formula & symmetry & system & theory & remark & calculated electronic band gap [eV] & observed \\
\hline
rhombohedral ordered Sc$_{0.5}$Al$_{0.5}$N & R-3m, #166 & - & HSE06 & - & 1.9 & - \\
NiSbO4 & I41md & on the lattice of NiPO4 & PBEsol+DMFT & - & 0.0 & - \\
Ta2Al2O2BrCl7 & P1 & - & r2SCAN+rVV10 & - & 0.0 & - \\
IrCo2AgAl4 & C2 & - & PBEsol & - & 0.0 & - \\
hexagonal CaCdOS & P6$_{3}$mc, #186 & +1% axial strain in the [0001] direction & SCAN & doubtful: the pseudopotential, basis or grid may have caused an error & 2.1 & - \\
tetragonal CrO (chromium(II) oxide) & P4$_{2}$/mmc, #131 & under biaxial strain of -1.6% in the (001) plane & HSE06 & - & 3.1 & - \\
trigonal ordered Mg$_{0.5}$Cd$_{0.5}$S & P3m1, #156 & under biaxial strain of +1% in the (10-10) plane & B3PW91 & - & 3.3 & - \\
hexagonal lithium peroxide & P6$_{3}$/mmc, #194 & -0.75% axial strain in the [1-100] direction & TASK & - & 3.7 & unstrained LiO (P63/mmc): optical gap 3.0 eV (powder, 295 K, UV/Vis diffuse reflectance) \\
Pb4CdS3Se2 & R3m & +1.5% biaxial strain in the (11-20) plane, other dimensions held & HSE06 & - & 1.2 & - \\
trigonal SrCd$_{2}$As$_{2}$ (strontium cadmium arsenide) & P-3m1, #164 & +0.8% axial strain in the [0001] direction & r2SCAN & - & 0.6 & - \\
monoclinic MgSn$_{2}$Cl$_{6}$ (magnesium tin chloride) & C2/m, #12 & - & HSE06 & - & 3.9 & - \\
trigonal Co$_{3}$Pt$_{4}$Cu$_{5}$ intermetallic & P3m1, #156 & -0.75% axial strain in the [11-20] direction & HISS & - & 0.0 & - \\
monoclinic ordered CdAl$_{1.5}$Ga$_{0.5}$Te$_{4}$ & C2, #5 & - & HSE06 & - & 2.4 & - \\
rhombohedral Cu$_{3}$AuSn$_{6}$ intermetallic & R-3m, #166 & -3% axial strain in the [0001] direction & HSE06 & - & 0.0 & - \\
rhombohedral ordered Ga$_{0.5}$Al$_{0.5}$As$_{0.75}$Sb$_{0.25}$ & R3m, #160 & at the lattice parameters of Ga$_{2}$Al$_{2}$P$_{3}$Sb & MS-B86bl & - & 0.5 & - \\
monoclinic H$_{2}$CdF$_{4}$ & C2/m, #12 & - & DSH & - & 10.3 & - \\
orthorhombic VPdAu intermetallic & Pmmm, #47 & +2% axial strain in the [001] direction & HSE06 & - & 0.0 & - \\
tetragonal Sr$_{2}$Ir$_{4}$InGe$_{3}$ (strontium iridium indium germanide) & P-4m2, #115 & - & HSEsol & - & 0.0 & - \\
hexagonal Ta$_{2}$MoS$_{4}$Se$_{2}$ & P-6m2, #187 & under biaxial strain of +1.5% in the (0001) plane & TM & - & 0.0 & - \\
trigonal Ga$_{2}$Al$_{4}$As$_{3}$Sb$_{3}$ & P3m1, #156 & - & HSE06 & - & 0.6 & - \\
triclinic C$_{10}$H$_{14}$MgN$_{4}$O$_{8}$ & P-1, #2 & P = 2 GPa & HSE06+D3 & - & 4.7 & - \\
triclinic C$_{16}$H$_{24}$Cl$_{2}$N$_{2}$O$_{4}$ & P-1, #2 & - & vdW-DF2 & - & 1.6 & - \\
C10H14O4Pt & P-1 & - & DD-RSH-CAM & - & 5.6 & - \\
rhombohedral NbS$_{2}$ (niobium disulfide) & R-3m, #166 & +4.5% strain along [1-100], no Poisson relaxation & HSE06+D3(BJ) & - & 0.0 & unstrained NbS2 (P63/mmc): band gap 0 eV (a metal, no gap) \\
1T-niobium diselenide & - & +2.4% axial strain in the [1-100] direction & HSE06+D3(BJ) & - & 0.0 & unstrained NbSe2 (2H, P63/mmc): band gap 0 eV (a metal, no gap) \\
In4N2AsSb & P-4m2 & +0.5% uniaxial strain along [100] & HSE06 & - & 0.0 & - \\
hexagonal La$_{12}$CoAuIn$_{4}$ intermetallic & P-62m, #189 & - & r2SCAN+rVV10 & - & 0.0 & - \\
MgZnO2 & I-42d & +0.75% biaxial strain in the (001) plane & evGW@r2SCAN & - & 5.0 & Mg0.5Zn0.5O (alloy): band gap 4.5 eV (film) \\
monoclinic CaLaY$_{2}$Te$_{4}$ (calcium lanthanum yttrium telluride) & P2/m, #10 & +1.6% axial strain in the [001] direction & LDA & - & 0.0 & - \\
Mg2YIn3 & Cmmm & - & LDA & - & 0.0 & - \\
orthorhombic Co$_{5}$Ni$_{3}$ intermetallic & Cmmm, #65 & - & PBEsol & - & 0.0 & - \\
C12H10I2ZnN2O4 & P-1 & - & r2SCAN+D3(BJ) & - & 1.7 & - \\